Simulation summary

crystal & space group & system & method & remark & result & experimental value \\
\hline
rubidium orthoborate & P21/c, monoclinic & - & r2SCAN & - & atomic volume 18.9 Å3/atom & - \\
Lu4GaTe3 & Cmmm, orthorhombic & - & PBEsol & - & bulk modulus B0 64 GPa & - \\
CuAsO3 & R-3, rhombohedral & - & r2SCAN+D4 & - & heat of formation -1.00 eV/atom & - \\
Zn2Sn3Ta2O13 & P-1, triclinic & - & r2SCAN & - & atomic volume 11.7 Å3/atom & - \\
GaAl4As5 & Cmc21, orthorhombic & - & r2SCAN+rVV10 & - & heat of formation -0.57 eV/atom & - \\
Co6AlGe & P4/mmm, tetragonal & (1 1 2)-oriented surface & r2SCAN & - & work function Φ 4.89 eV & - \\
C54 titanium digermanide & Fddd, orthorhombic & (1 1 1)-oriented surface & PBEsol & - & work function Φ 4.41 eV & - \\
Sr3SnSeS3 & R3m & neutral S vacancy, S-rich & r2SCAN & - & formation enthalpy 3.87 eV & - \\
Li2SrBr4 & P4122, tetragonal & (2 1 0)-oriented surface & r2SCAN & perhaps lowered by a distortion & surface energy 0.22 J/m2 & - \\
Si2O3Cl2 & C2, monoclinic & - & r2SCAN+rVV10 & - & calculated band gap 6.23 eV & - \\
Ba5SrIn4O12 & Cmmm, orthorhombic & (0 1 0)-oriented surface & r2SCAN & - & surface energy 0.67 J/m2 & - \\
Rh2Ge3Te3 & R-3 & - & r2SCAN+rVV10 & - & hole effective mass in the heaviest direction 0.20 m_e; energy separation to the next band at the valence band maximum 0.99 eV; closest approach in energy of the top valence band to the next lower band around the VBM 0.92 eV; depth of the highest opposite-spin valence state below the valence band maximum 0.00 eV & - \\
Sr2AlAsO6 & Fm-3m, cubic & - & r2SCAN & - & ρ 5.77 g/cm³; energy above the convex hull of competing phases 115 meV per atom; energy of cohesion 5.37 eV/atom & - \\
Au8GeAs15 & P1, triclinic & - & r2SCAN & - & atomic volume 22.6 Å3/atom & - \\
RbGaS2 & C2/c, monoclinic & - & HSE06 & - & calculated minimum direct band gap 3.75 eV & - \\
MgSnO3 & R3c & - & r2SCAN & - & atomic volume 11.1 Å3/atom & - \\
Al4Ge3O12 & P21212, orthorhombic & - & r2SCANh & - & calculated band gap 5.15 eV & - \\
YScRh2Te2 & P-4m2, tetragonal & - & r2SCAN+rVV10 & - & bulk modulus B0 116 GPa & - \\
TiMoC2 & P63/mmc, hexagonal & (10-12)-oriented surface & r2SCAN & - & work function Φ 4.46 eV & - \\
fergusonite LaNbO4 & C2/c & - & PBEsol & - & modulus of rigidity 53 GPa; Young's modulus (Y) 140 GPa & - \\
LiCuZnTe2 & R3m & - & HSE06 & - & calculated minimum direct band gap 1.65 eV; calculated electronic band gap Eg with SOC included 1.42 eV; ρ 5.22 g/cm³; energy above the convex hull of competing phases 59 meV per atom & - \\
KCo4Ga5 & P4/nmm, tetragonal & - & r2SCAN+rVV10 & - & ρ 6.05 g/cm³; energy above the convex hull of competing phases 98 meV per atom; energy of cohesion 3.71 eV/atom; total DOS at the Fermi energy 0.41 per eV per atom & - \\
Zr4ON3 & Pm-3m & (110) surface & PBEsol & - & surface energy 2.16 J/m2 & - \\
La2MgTe3Se & Pnma, orthorhombic & - & HSE06 & - & heat of formation -1.67 eV/atom & - \\
Hf2TiSnO8 & P2 & - & r2SCAN & - & total magnetic moment per atom 0.00 Bohr magnetons per atom & - \\
sodium antimony disulfide & R-3, rhombohedral & - & HSE06 & - & calculated band gap 2.48 eV & NaSbS2 (monoclinic, C2/c): band gap 1.73 eV (powder, 300 K, UV-Vis diffuse reflectance) \\
PdPt3Pb4 & P63/mmc, hexagonal & - & r2SCAN & - & heat of formation -0.31 eV/atom & - \\
vanadium(V) oxide & P4/n, tetragonal & - & r2SCAN & - & ρ 3.41 g/cm³; energy above the convex hull of competing phases -67 meV per atom; energy of cohesion 5.84 eV/atom & V2O5 (Pmmn): cohesive energy 5.68 eV per atom (atomization enthalpy at 298 K, from measured heats, thermochemical cycle); V2O5 (rhombic, Pmmn): density 3.357 g/cm³ (291 K) \\
Mn2FeRh4Sb & Pmmn, orthorhombic & (1 0 0)-oriented surface & RPBE & - & RPBE adsorption energy of O -0.17 eV & - \\
V4Ni2Pt3 & Immm, orthorhombic & - & r2SCAN & - & total magnetic moment per atom 0.00 Bohr magnetons per atom & - \\
HfO2 & Pbcn & - & HSE06 & - & atomic volume 12.3 Å3/atom & HfO2 (P21/c): volume 11.53 Å³/atom (diffraction) \\
Tl2Ca4Te5 & P-3m1, trigonal & - & r2SCAN & - & atomic volume 34.2 Å3/atom & - \\